{"formula": "BiNaS₂", "sg": "R3̄m, rhombohedral", "case": "on the lattice of CuBiS2", "xc": "r2SCAN+D4", "theoretical energy band gap [eV]": 0.97, "experimental value": "BiNaS2 (alloy, Fm-3m): band gap = 1.4 eV (nanostructure, optical absorption)"}